DFT results

Q: What does r2SCAN+U give for Rb2Mn(HPO4)(H2PO4)F2 [P2_1] (remark: the magnetic order is undecided)?
A: The net magnetic moment is 0.2 μB/atom.

Task: estimate the r2SCAN+rVV10 result for K2Cu(C2O4)2·4H2O [P2_1/c].
Answer: shear modulus 11 GPa and Young's modulus 30 GPa

Q: What does r²SCAN give for μ-phase Ta7Fe6(11-20)?
A: The surface energy is 2.9 J/m2.

Q: What does r2SCAN+U give for BiMnVO5 [P21/c]?
A: The calculated least direct gap is 2.16 eV.
In experiments on BiMnVO5 (P-1), the band gap is 1.8 eV (powder, diffuse reflectance).

Q: What does HSE06+D3 give for zinc indium telluride [I-4]?
A: The calculated band gap is 1.8 eV.
In the lab, it shows a band gap of 1.4 eV (indirect, photoconductivity).

Task: estimate the PBE0 result for Sr5(BO3)3Cl [C2221].
Answer: calculated band gap 6.4 eV

Task: estimate the r²SCAN result for the (010) surface of Bi2O2S [Pnnm].
Answer: surface energy 0.5 J/m2

Task: estimate the HSE06 result for orthorhombic distrontium silicide [Pnma].
Answer: calculated band gap 0.8 eV